Calculations on monoclinic CrMn$_2$Na$_3$O$_6$ (C2/m, No. 12) with r2SCAN+U+rVV10 yield a mass density of 4.36 g cm⁻³ and an energy above the lowest-energy combination of other phases of 27 meV/atom. With r2SCAN+rVV10, we obtain for hexagonal CsCuCl$_3$ (caesium copper trichloride) (P6$_3$, No. 173) a mass density of 2.52 g cm⁻³, an energy above the lowest-energy combination of other phases of 105 meV/atom and a cohesive energy (E$_{coh}$) of 3.14 eV atom⁻¹. Calculations on olivine ferric orthophosphate (Pnma, No. 62) with r2SCAN+U yield a volume per atom of 11.1 Å³ per atom. Experiment gives it a volume of 11.32 Å³/atom (diffraction). Calculations on orthorhombic PtTiSi (Pnma, No. 62) with DFT (PBE) yield a modulus of elasticity in shear of 96 GPa and a tensile modulus of 246 GPa. With r2SCAN+rVV10, we obtain for tetragonal Be$_2$Os$_2$La$_2$Ca (I4/mmm, No. 139) a mass density of 7.04 g cm⁻³, a cohesive energy (E$_{coh}$) of 5.19 eV atom⁻¹ and a DOS at the Fermi level of 0.57 per eV per atom. Calculations on Mn3Co3BeB2 (P-6) with DFT (PBE) yield a mass density of 7.15 g cm⁻³, an energy above the lowest-energy combination of other phases of 36 meV/atom, a cohesive energy (E$_{coh}$) of 5.05 eV atom⁻¹ and a DOS at the Fermi level of 0.53 per eV per atom. Calculations on tetragonal PdK$_2$Br$_5$ (P4/mcc, No. 124) with r2SCAN+rVV10 yield an E$_f$ of -1.18 eV atom⁻¹. Calculations on orthorhombic BiHgK (Pnma, No. 62) with r2SCAN+rVV10 yield a net magnetization of 0.00 μB/atom. With r2SCAN+D4, we obtain for rhombohedral HfHgN$_2$ (R$\bar{3}$m, No. 166) an E$_f$ of -0.86 eV atom⁻¹. With r2SCAN meta-GGA, we obtain for LaPd2Ga3 (P6/mmm) a net magnetization of 0.00 μB/atom. With HSE06 hybrid DFT, we obtain for monoclinic Be$_2$AcF$_7$ (Cm, No. 8) a calculated smallest direct gap of 9.70 eV. Calculations on tetragonal Al$_2$PtTe$_4$ (I4/m, No. 87) with r2SCAN meta-GGA yield a calculated E$_{gap}$ of 1.69 eV.